{"compound": "SrBa2As2", "space_group": "P-3m1", "method": "DFT (PBEsol)", "average volume per atom [Å³/atom]": 35}
{"compound": "As2WTe3", "space_group": "#164", "method": "MS2", "remark": "doubtful: it includes the strain energy of another functional's geometry", "formation energy [eV/atom]": 0.4}
{"compound": "BiPb2TaO6", "space_group": "#87", "method": "DFT (r2SCAN)", "remark": "without LO-TO splitting", "highest phonon wavenumber at q = 0 (without LO–TO splitting) [cm-1]": 777}
{"compound": "In3PAs2", "space_group": "#8", "method": "MS0", "computed band gap [eV]": 0.2, "expt.": "In3PAs2 (alloy, F-43m): band gap = 0.7 eV (0 K, transmission edge and photoluminescence)"}